DFT results

DFT-r2SCAN predicts that Bi2GeO5 in Cmc21 has a volume of 14.6 Å³/atom. Experiment gives Bi2GeO5 (Cmc21) a volume of 14.46 Å³/atom (diffraction). DFT-r2SCAN gives ordered In0.2Al0.8P in R3m (at 4.5 GPa) a volume of 20.5 Å³/atom. SCAN+rVV10 gives MoNbS3Se in P3m1 (uniaxially strained by +0.75% along [11-20]) a density of states within about 0.2 eV of the Fermi level of 0.477 states/eV per atom, an energy relative to the unstrained cell of 0.518 meV/atom and a uniaxial stress, positive in tension of 1.232 GPa. DFT-HSE06 gives Ca3NP in P63/mmc a formation energy of -0.95 eV/atom. DFT-r2SCAN predicts that Ag2SrBaS2Se in Cm (at 2 GPa) has a volume of 25.9 Å³/atom. DFT-r2SCAN predicts that HfWSi2C4 in P3m1 (remark: without LO-TO splitting) has a highest zone-center phonon frequency of 765 cm-1. SevenNet-l3i5+D3(BJ) (machine-learned potential) gives ordered GeS0.5Se1.5 in Cm (remark: doubtful: it relaxed to a cell whose proportions differ from the given one's by over 8%) a shear modulus (Hill average) of 6.30 GPa, a Young's modulus (Hill average) of 16.55 GPa and a Poisson's ratio (Hill average) of 0.314. HISS predicts that ordered GeS0.5Te1.5 in Cm has a calculated smallest direct gap of 1.048 eV. HSE06+D3(BJ) predicts that VSCl in C2/m (remark: doubtful: the run may have ended in a false, metastable or unconverged electronic or spin state) has a density of states within about 0.2 eV of the Fermi level of 0.114 states/eV per atom, a spin polarisation near the Fermi level of -4.64 % and a largest spin moment on one atom of 0.579 μB. HLE16 predicts that SrCs2Cl4 in I4/mmm has a calculated smallest direct gap of 6.975 eV. HSE12 predicts that AlZr2Sc in P4/mmm (remark: without LO-TO splitting) has a highest zone-center phonon frequency of 247 cm-1. optB86b-vdW predicts that Ti6AgSb2 in P-62m has a density of states within about 0.2 eV of the Fermi level of 0.894 states/eV per atom.